Simulation summary

Calculations on TiAl3B8 in P6/mmm with r2SCAN meta-GGA yield a cell volume per atom of 8 Å3/atom. Calculations on La4SbO4Cl in Cmmm with r2SCAN meta-GGA yield a cell volume per atom of 22 Å3/atom. Calculations on Cs2WSe4 in Pnma with r2SCAN+rVV10 yield a cell volume per atom of 36 Å3/atom. Calculations on CsCuO in Cmce with r2SCAN+U yield a cell volume per atom of 24 Å3/atom. As measured, CsCuO (Ama2) has a volume of 25.60 Å³/atom (diffraction).